beta-stannous telluride / DFT (LDA) / volume: 31 Å³ per atom [lab value: volume 31.11 Å³/atom (diffraction)]
LiFeP (#129), +3% uniaxial strain along [001] / DFT-PBEsol / volume: 13 Å³ per atom
BaCdSb2 (I4/mmm) / RPBE / volume: 34 Å³ per atom
ordered SnS$_{0.25}$Se$_{0.75}$ (#47) / PET-MAD-S 1.6 (machine-learned potential) / volume: 27 Å³ per atom
D019 yttrium trialuminide (#194) / RPBE / volume: 20 Å³ per atom
AuIn2 (P-3m1) / rSCAN / volume: 24 Å³ per atom [lab value: AuIn2 (Fm-3m): volume 22.91 Å³/atom (diffraction)]
NbNO (I41md) / WC / volume: 13 Å³ per atom [lab value: NbNO (P21/c): volume 10.65 Å³/atom (diffraction)]
AlB$_{2}$P$_{2}$As (#156), +1% biaxial strain in the (10-10) plane / MACE-MPA-0 (machine-learned potential) / volume: 15 Å³ per atom
Tl$_{2}$CdSnTe$_{4}$ (#121) / DFT-PBE / volume: 35 Å³ per atom [lab value: volume 32.02 Å³/atom (175 K, diffraction)]
CaF2-type nickel disilicide / DFT-PBEsol / volume: 13 Å³ per atom [lab value: volume 13.17 Å³/atom (diffraction)]
VSnS$_{4}$ (#65) / AM05 / volume: 21 Å³ per atom
ordered Ba$_{0.5}$Sr$_{0.5}$HfO$_{3}$ (#160) / DFT-PBEsol / volume: 14 Å³ per atom